Simulation summary

lithium niobate-type MgTiO3 by r2SCAN => hole eff. mass (directional harmonic avg.) 1.927 m0
Ba4MgZn3Ge4 (I-42m) by PBEsol => ΔHf -0.52 eV per atom
orthorhombic PbCdSn2Se4 (Pmmm), applied [100]–[010] shear of +3.38% by N12 (remark: without LO-TO splitting) => highest phonon wavenumber at q = 0 (without LO–TO splitting) 140 1/cm
rhombohedral Lu6SeS12 (R-3) by HSE06 (remark: doubtful: it includes the strain energy of another functional's geometry) => ΔHf -1.59 eV per atom
orthorhombic Ti3Ru (Immm), +2% biaxial strain in (001), no Poisson relaxation by r2SCAN+SOC => DOS within ~0.2 eV of EF 1.029 states/eV per atom, average Fermi velocity 2.610 10⁵ m/s
tetragonal MgZn2S2Se (I-4m2) by LDA => volume 20.8 Å³/atom
orthorhombic Mg2CdS2Se (Cmc2_1) by r2SCAN => lowest optical-branch frequency at the BZ center (negative for an imaginary mode) 53.00 1/cm, ε∞ (isotropic average) 4.454, direction-averaged n(0) 2.111
trigonal B3PAsSb (P3m1) by r2SCAN => volume 14.5 Å³/atom
monoclinic Cd3In2GaP3Se3 (Cm), at p = 1 GPa by HSE06 => lowest optical-branch frequency at the BZ center (negative for an imaginary mode) 46.63 1/cm
MgCd3Pt4In4 (P-43m) by PET-OMAD-S (machine-learned potential) => ΔHf -0.39 eV per atom
monoclinic Ba2LaZrO6 (C2/m), at p = 8 GPa by r2SCAN (remark: without LO-TO splitting) => highest phonon wavenumber at q = 0 (without LO–TO splitting) 729 1/cm
Y2C electride (R-3m) by PET-OMat-S (machine-learned potential) => lowest optical-branch frequency at the BZ center (negative for an imaginary mode) 130.0 1/cm
In2Ga3AsBi4 (R3m), on the lattice of In2Al3AsBi4 by HSE12s => DOS within ~0.2 eV of EF 0.077 states/eV per atom
cubic AgCu7 (Fm-3m) by HSE06 => computed bandgap energy 0.00 eV
monoclinic Hf2ZrS6 (Cm), uniaxially strained by -1% along [100] by r2SCAN => lowest optical-branch frequency at the BZ center (negative for an imaginary mode) 58.95 1/cm, ε∞ (isotropic average) 8.662, direction-averaged n(0) 2.943
orthorhombic HfIr2 (Cmmm) by HISS => volume 15.7 Å³/atom
trigonal TlScCdF6 (P312) by PBEsol => ε(0) 9.1
kesterite Li2CuPS4 by r2SCAN => hole eff. mass (directional harmonic avg.) 1.382 m0
cubic CrPdNi4 (F-43m) by PBEsol (remark: not the ground state) => bulk elastic modulus 188 GPa
trigonal CaSnWO6 (P312) by PBEsol => volume 13.3 Å³/atom
fluorite CaF2, CaF2-type starting structure by r2SCAN => volume 13.5 Å³/atom [experiment: volume 13.59 Å³/atom (diffraction)]
LuScTe2BrCl (Pmm2), -3% biaxial strain in the (001) plane by rVV10 => strain energy 18.08 meV atom⁻¹, average of the two in-plane principal stresses (tension taken as positive) -3.242 GPa
GaSi2HS (P3m1) by HSE06 => computed smallest direct gap 1.967 eV
orthorhombic HfTiSi2O8 (C222), uniaxially strained by -2.25% along [010] by r2SCAN => distance from Hf to its farthest first-shell neighbor 2.095 Å, strain averaged over the two transverse directions 0.728 %
triclinic Ca4SnN4 (P-1) by TASK (remark: doubtful) => hole eff. mass (directional harmonic avg.) 1.488 m0
tetragonal Li3CuCl4 (I-42m) by SOGGA11-X => computed bandgap energy 6.89 eV
tetragonal NbCu3 (I4/mmm) by AM05 (remark: doubtful: it includes the strain energy of another functional's geometry) => ΔHf 0.08 eV per atom
Ni3Rh (Pm-3m) by PBEsol (remark: without LO-TO splitting) => highest phonon wavenumber at q = 0 (without LO–TO splitting) 274 1/cm
CaAg2Te2 (P-3m1) by HSE06 => volume 27.8 Å³/atom
Ga3BN3P (P3m1) by RPA@r2SCAN => ΔHf -0.57 eV per atom
orthorhombic In5N4As (Imm2) by r2SCAN+rVV10 => volume 17.4 Å³/atom
tetragonal SnGe7 (I-42m) by PBEsol => volume 19.5 Å³/atom